TM predicts that cubic Nb1 Ni7 (#225) (remark: doubtful) has a density of states within about 0.2 eV of the Fermi level of 1.058 states/eV per atom, a spin polarisation near the Fermi level of -52.62 % and a largest spin moment on one atom of 0.840 μB.

rev-vdW-DF2 gives monoclinic Se7 Ta2 Te1 Ti2 (#6) ((001) plane strained biaxially by -2%) a density of states within about 0.4 eV of the Fermi level of 0.474 states/eV per atom, an energy relative to the unstrained cell of 8.243 meV/atom and a mean in-plane stress, positive in tension of -2.737 GPa.

MS-PBEl predicts that rhombohedral Fe1 O3 Pt1 (#148) (remark: not the ground state) has a magnetic moment of 0.00 μB per atom.

r2SCAN gives orthorhombic Co2 Ge1 Ir1 Si2 (#38) a calculated band gap of 0.00 eV.

PBEsol gives tetragonal Cu3 Pd2 (#139) a volume of 12.7 Å³ per atom.

HLE17 gives orthorhombic CZGS (#40) an onset of strong absorption (10 per μm) of 2.063 eV, a reflectance at 589 nm of 23.57 %, a refractive index at 589 nm of 2.789, an extinction coefficient at 589 nm of 0.489, a refractive index at 193 nm of 2.728 and an extinction coefficient at 193 nm of 1.238. Experiment gives Cu2ZnGeS4 (I-4) a refractive index of 2.65 (at 886 nm, variable-angle spectroscopic ellipsometry).

TASK gives triclinic Al4 As3 B2 N2 P1 (#1) (under 15 GPa) a median energy of the optical transitions of 6.267 eV.

r2SCAN predicts that trigonal Ca1 Mn1 O8 S1 Te1 (#156) has a formation energy of -1.74 eV per atom.

SevenNet-0 (machine-learned potential) predicts that orthorhombic B4 Fe2 Zr1 (#71) has a formation energy of -0.62 eV per atom.

PBEsol predicts that orthorhombic Fe1 Mg1 Pd6 (#63) has a density of states within about 0.4 eV of the Fermi level of 0.899 states/eV per atom, a spin polarisation near the Fermi level of -21.31 %, a largest spin moment on one atom of 3.225 μB and an energy relative to the I4mm order of 2.453 meV/atom.

PBEsol gives trigonal Al2 In1 (#164) (remark: without LO-TO splitting) a highest zone-center phonon of 255 cm⁻¹.

N12 gives orthorhombic CH4N2Se (#18) (under 1 GPa) an electron effective mass of 1.33 electron masses.

SevenNet-l3i5 (machine-learned potential) gives cubic Co1 Si1 V1 (#216) a bulk modulus of 222 GPa.

LAK predicts that monoclinic Al1 Ga3 Sb4 (#8) has a calculated smallest direct gap of 0.370 eV.

LDA gives orthorhombic Hf3 Ir2 Nb3 (#25) a density of states within about 0.2 eV of the Fermi level of 0.856 states/eV per atom.

rVV10 gives fcc argon (#225) a volume of 33.7 Å³ per atom.

SCAN gives tetragonal lanthanum monobismuthide (#123) (under 6 GPa) a density of states within about 0.2 eV of the Fermi level of 0.377 states/eV per atom.

PBEsol predicts that YTi2BiO6 (I4mm) has a formation energy of -2.60 eV per atom.

r²SCAN+rVV10 gives a sheet of BiSbS3 an electron affinity of 5.08 eV.

PBEsol gives monoclinic Co3 Fe1 Mn1 Ni2 Pt1 (#10) a magnetic moment of 1.47 μB per atom.

r2SCAN predicts that orthorhombic Ag3 Bi1 Se4 (#38) has a volume of 26.1 Å³ per atom.

AM05 gives orthorhombic Cu4 Pd1 (#71) a calculated band gap of 0.00 eV.

PET-MAD-S 1.6 (machine-learned potential) gives BeO (F-43m) a volume of 6.8 Å³ per atom. In experiments on BeO (P63mc), the volume is 6.90 Å³/atom (diffraction).

PET-OMat-S (machine-learned potential) gives Gd4SnPTe2 (Imma) (C2/m order with 46% unlike pairs) an energy relative to the P2/m order with 46% unlike pairs of -0.278 meV/atom.

SevenNet-l3i5 (machine-learned potential) gives cubic Au4 Pd1 Y1 (#216) a formation energy of -0.46 eV per atom.

PBEsol gives orthorhombic BT2 (#62) (+1.5% biaxial strain parallel to (100), zero out-of-plane strain) an electron effective mass of 1.94 electron masses.

PBEsol predicts that orthorhombic Ga2 La1 Pt1 (#65) ((010) plane strained biaxially by -3%) has a volume of 20.0 Å³ per atom.

mBEEF predicts that B2 rhodium aluminide (#221) ((001) plane strained biaxially by +1.5%) has a volume of 13.3 Å³ per atom.

optPBE-vdW predicts that tetragonal Cu1 Ga4 Ir3 La2 (#115) ((110) plane strained biaxially by +1%) has a calculated band gap of 0.00 eV.

r2SCAN gives TaAgCu (P4/nmm) a lattice constant a of 2.785 Å, a lattice constant c of 12.18 Å, a density of 12.39 g/cm³ and a mean distance to the nearest neighbour of 2.745 Å.

LDA (VWN) predicts that tetragonal Sb1 Te1 U1 (#129) has a density of states within about 0.2 eV of the Fermi level of 2.770 states/eV per atom, a spin polarisation near the Fermi level of 90.24 % and a largest spin moment on one atom of 2.288 μB. As measured, it has an ordered moment of 1.93 μB (tetragonal P4/nmm, single crystal, for U, magnetization).

r2SCAN predicts that monoclinic Hf1 Ta2 W8 (#12) (under uniaxial strain of +1.5% in the [001] direction) has a density of states within about 0.4 eV of the Fermi level of 0.498 states/eV per atom, an energy relative to the unstrained cell of 3.292 meV/atom and a uniaxial stress, positive in tension of 4.275 GPa.